With r2SCAN+rVV10, we obtain for FeHfTe (P-3m1) (remark: the magnetic order is undecided) a magnetic moment per atom of 0.0 μB per atom.

With PBEsol against the same mixture, we obtain for Sr3Sc2Si3O12 (Ia-3d) (compare: mixture) a PBEsol energy relative to the mixture of competing phases of 0.0 meV per atom.

With DFT (r2SCAN), we obtain for ScVB4 (Cmmm) a formation energy of -0.8 eV/atom.

With r2SCAN+U, we obtain for Tl2NiMnO6 (P21/c) a theoretical energy band gap of 0.8 eV.

Calculations on Rb2HfO3 (C2/m) with r2SCAN+rVV10 yield a theoretical energy band gap of 4.1 eV.

With DFT (r2SCAN), we obtain for LuOsBe (P63/mmc) a formation energy of -0.1 eV/atom.

Calculations on RbNaZn2P2 (P-3m1) with LAK yield a mean atomic volume of 23 Å³ per atom.

Calculations on shandite Ni3Pb2S2 with DFT (r2SCAN) yield a mean atomic volume of 18 Å³ per atom. Experiment gives it a volume of 17.51 Å³/atom (diffraction).

Calculations on TiNiZn (P63/mmc) with DFT (PBE) yield a theoretical energy band gap of 0.0 eV.

With r2SCAN+D3, we obtain for SbAsO4 (P21/m) a magnetic moment per atom of 0.0 μB per atom.

Calculations on CuCdI3 (P-3m1) with r2SCAN+rVV10 yield a magnetic moment per atom of 0.0 μB per atom.

Calculations on EuIrGe (I41md) with DFT (r2SCAN) yield a mean atomic volume of 22 Å³ per atom.

Calculations on dicalcium ferrite (Ima2) (element: F) with r2SCAN+U yield an average binding energy per inserted F atom of 2.55 eV.

Calculations on KCeF4 (I41/amd) with r2SCAN+U yield a formation energy of -4.0 eV/atom.

Calculations on NaBaP (P-62m) with G0W0@r2SCAN, before the exciton yield a theoretical G0W0 band gap without excitonic effects of 1.83 eV.

With r2SCAN+U, we obtain for lithium tetrafluoronickelate(II) (Imma) a theoretical energy band gap of 5.2 eV.

With r2SCAN+U, we obtain for TiVF6 (P21/c) a formation energy of -3.4 eV/atom.

Calculations on Mn3Fe3SiP2 (P-6) with DFT (r2SCAN) yield a site magnetic moment (max.) of 3.11 Bohr magnetons, a saturation magnetic polarisation Js of 1.51 T, an absolute spin polarisation at the Fermi level of 45 % and a ferromagnetic stabilization energy relative to the lowest competing magnetic order of 70 meV per magnetic atom.

Calculations on Eu3Pt7B2 (R-3m) with DFT (r2SCAN) yield a site magnetic moment (max.) of 6.82 Bohr magnetons, a saturation magnetic polarisation Js of 1.19 T, an absolute spin polarisation at the Fermi level of 64 % and a ferromagnetic stabilization energy relative to the lowest competing magnetic order of 14 meV per magnetic atom.

Calculations on Ni2ZnAl (P4/mmm) with DFT (r2SCAN) yield a site magnetic moment (max.) of 0.21 Bohr magnetons, a saturation magnetic polarisation Js of 0.00 T, an absolute spin polarisation at the Fermi level of 0.0 % and a ferromagnetic stabilization energy relative to the lowest competing magnetic order of -0.6 meV per magnetic atom.

Calculations on ScCu4Be (R3m) with DFT (r2SCAN) yield a magnetic moment per atom of 0.0 μB per atom.

Calculations on AuBrF (C2/m) with DFT (r2SCAN) yield a formation energy of -0.6 eV/atom.

With r2SCAN+U, we obtain for perovskite KCoF3 (Pm-3m) a mean atomic volume of 13 Å³ per atom. When it is measured, the volume is 13.49 Å³/atom (diffraction).

Calculations on BaCu2P4 (Fddd) with DFT (r2SCAN) yield a magnetic moment per atom of 0.0 μB per atom.

With PBEsol+DMFT at 600 K, we obtain for perovskite potassium vanadium trifluoride (double counting: following, kelvin: 600) a magnetic-ion share of the DMFT DOS at the gap edge where that share is smaller (0 if gapless or if a wide band sets the gap) of 82 %.

Calculations on LuSc2Co (C2/m) with DFT (PBEsol) yield a magnetic moment per atom of 0.0 μB per atom.

Calculations on calcium superoxide (C2/m) with DFT (r2SCAN) yield a shear modulus of elasticity of 28 GPa and a Young's modulus of elasticity of 74 GPa.

With hybrid DFT (HSE06), we obtain for antimony trisulfide (Pna21) a theoretical energy band gap of 2.0 eV. When Sb2S3 (Pnma) is measured, the band gap is 1.62 eV.

With DFT (r2SCAN), we obtain for NaRuAs (P21/c) a density of 5.91 g/cm³, an energy relative to the most stable decomposition products of 276 meV per atom, an E_coh per atom of 3.64 eV/atom and a DOS at EF of 0.15 per eV per atom.

Calculations on mercuric oxide (P42/ncm) with r2SCAN+rVV10 yield a magnetic moment per atom of 0.0 μB per atom.

With r2SCAN+U, we obtain for layered Li2MnO3 (C2/m) a theoretical energy band gap of 2.9 eV. As measured, Li2MnO3 (C2/m) has an optical gap of 2.03 eV (roughly, at an unstated temperature, from the optical absorption edge).

Calculations on LuCu3S3 (R-3) with DFT (PBE) yield a mean atomic volume of 17 Å³ per atom.